DFT results

[DFT-PBEsol] Ga2AlSb3 (P3m1, No. 156), (11-20) face, film thickness 8.8 Å: ionization potential = 4.58 eV
[DFT (LDA)] Ga2Al3AsSb4 (Imm2, No. 44), (100) face, film thickness 4.3 Å: ionization potential = 5.06 eV
[DFT-PBE] Ga4AlP5, (100) slab, t_film ≈ 9 Å, surface ∥ parent {310}_cubic, outermost Ga → In: ionization potential = 4.49 eV
[DFT-HSE06] chalcopyrite MgSnAs2, (110) face, film thickness 8.7 Å: ionization potential = 5.59 eV
[DFT-PBE] Pb2SeTe (Pmc21), (110) surface, 9.5 Å film: ionization potential = 4.45 eV
[PW91] Na5Cl3I2 (C2/m, No. 12), (100) face, film thickness 18.4 Å: ionization potential = 6.55 eV
[HSE06@PBE] alpha-GeSe, ultrathin sheet, N = 2 layers: ionization potential = 4.80 eV [measured: GeSe (orthorhombic (GeS-type, Pnma)): ionisation energy 5.47 eV (photoemission)]
[r²SCAN+D3(BJ)] ZnGeCl6 (C2, No. 5), ultrathin sheet, N = 2 layers: ionization potential = 8.01 eV
[DFT-PBE] MoS2, neutral Mo vacancy in a sheet, under +1.5% of biaxial strain in its plane, 36-atom cell: ionization potential = 5.67 eV
[DFT-PBE] TaWS4 (Cm, No. 8), ultrathin sheet, 1L nanosheet: ionization potential = 5.68 eV
[WC] Pb4SSe2Te (Cm, No. 8), ultrathin sheet, 1L nanosheet (remark: doubtful): ionization potential = 4.54 eV
[PBE+D3(BJ)] BiSbSe2Te (R3m, No. 160), ultrathin sheet, 1L nanosheet: ionization potential = 5.58 eV
[PBE+D3] SnGe2N4 (P2_1/m, No. 11), (010) face, film thickness 4.8 Å: ionization potential = 6.02 eV
[RPBE] In2GaPAs2 (Cm, No. 8), (010) face, film thickness 8.3 Å: ionization potential = 4.97 eV
[DFT-PBEsol] In3Ga2P2As3 (R3m), (11-20) surface, 6.2 Å film: ionization potential = 5.09 eV
[DFT-PBEsol] α-quartz SiO2 (P3121), (0001) surface, 5.5 Å film: ionization potential = 8.27 eV [measured: SiO2 (amorphous): ionisation energy 9.4 eV]
[DFT (LDA)] SnSiO4 (Cmmm), (010) surface, 6.4 Å film: ionization potential = 7.86 eV
[RPBE] MgLiP (P-62m), (10-10) surface, 17.0 Å film: ionization potential = 3.72 eV
[rev-vdW-DF2] BiSbSeTe2 (P21/m), sheet, 1 layer: ionization potential = 5.22 eV
[DFT-r2SCAN] In3AsSb2 (I-4m2, No. 119), (100) face, film thickness 6.8 Å: ionization potential = 4.82 eV
[HSE03] ScGaAlN3 (P3m1, No. 156), (11-20) face, film thickness 9.7 Å: ionization potential = 5.04 eV
[HSE06@PBE] Bi2Te3 (R-3m, No. 166), ultrathin sheet, 1L nanosheet: ionization potential = 5.60 eV [measured: Bi2Te3 (R-3m): ionisation energy 5.3 eV (photoemission threshold)]
[DFT-PBEsol] WMoS2Se2 (Cm, No. 8), ultrathin sheet, N = 3 layers: ionization potential = 5.11 eV
[DFT-PBEsol] Sc2Sb2Se3Te3, ultrathin sheet (remark: doubtful): ionization potential = 5.36 eV
[DFT-PBEsol] Bi2NbVO8 (I-4m2, No. 119), (100) face, film thickness 7.4 Å: ionization potential = 7.22 eV
[PBE0@PBE] Na2BrCl (P4/mmm), (110) surface, 5.8 Å film: ionization potential = 8.03 eV
[rev-vdW-DF2] 2H-WTe2, ultrathin sheet, 1L nanosheet: ionization potential = 4.95 eV
[DFT-r2SCAN] Zn5S2Se2Te (Imm2), (100) surface, 8.0 Å film: ionization potential = 5.47 eV
[DFT (LDA)] WIrO4 (P-42_1m, No. 113), (100) face, film thickness 9.2 Å: ionization potential = 5.68 eV
[HSE06@PBE] RbNaHI (P4mm, No. 99), (110) face, film thickness 9.2 Å: ionization potential = 5.31 eV
[DFT-HSE06] MgZnSe2 (P6_3mc, No. 186), (10-10) face, film thickness 10.8 Å: ionization potential = 6.38 eV
[HSE06@PBE] SnSSe, neutral sulfur antisite on the tin site (next to 2 S and 4 Se) in a sheet, 36-atom supercell: ionization potential = 6.70 eV